Computed values

When PbHfO2S (P4/mmm) is calculated with DFT-PBE, the volume is 17.6 Å³ per atom.
When GaScO3 (R3c) is calculated with SevenNet-0 (machine-learned potential), the volume is 11.0 Å³ per atom.
We ran PET-MAD-S 1.6 (machine-learned potential) on In2AsSb (R3m) and found that its volume is 31.6 Å³ per atom.
We ran PET-MAD-S 1.6 (machine-learned potential) on Hg2PF (R3m) and found that its volume is 23.4 Å³ per atom.
We ran DFT-PBEsol on BaReO3 (P6_3mc) ((0001) biaxial strain, ε = -2%) and found that its volume is 14.7 Å³ per atom.
We ran DFT-PBE on Hg2SbCl (R3m) and found that its volume is 36.0 Å³ per atom.
When ScSbSeTe2 (P2_1/m) is calculated with DFT (LDA), the volume is 28.4 Å³ per atom.
When orthorhombic ruthenium diboride is calculated with PET-MAD-S 1.6 (machine-learned potential), the volume is 9.0 Å³ per atom. When it is measured, the volume is 8.97 Å³/atom (diffraction).
When NaNbO3 (Pm-3m) is calculated with DFT (LDA), the volume is 12.0 Å³ per atom. Experiment gives it a volume of 12.24 Å³/atom (diffraction).
We ran PBE+D3(BJ) on In5GaTe2Se4 (P3m1) (+2.4% biaxial strain in the (0001) plane) and found that its volume is 31.1 Å³ per atom.
When half-Heusler LuPtBi (F-43m) is calculated with DFT-PBEsol, the volume is 23.7 Å³ per atom.
We ran MACE-MPA-0 (machine-learned potential) on Li2TaNbO6 (R-3) ((0001) biaxial strain, ε = -4.5%) and found that its volume is 10.4 Å³ per atom.
We ran DFT (r2SCAN) on wurtzite SiGe (P6_3mc) and found that its volume is 21.4 Å³ per atom.
When Mg3ZnTe4 (P-43m) is calculated with TPSS, the volume is 32.9 Å³ per atom.
We ran DFT-PBEsol on Al3GaN4 (Pm-3m) and found that its volume is 8.6 Å³ per atom.
We ran MACE-MPA-0 (machine-learned potential) on Cs2LiInCl6 (P4/mmm) ((001) biaxial strain, ε = +0.8%) and found that its volume is 32.3 Å³ per atom. When unstrained Cs2LiInCl6 (R-3m) is measured, the volume is 28.02 Å³/atom (diffraction).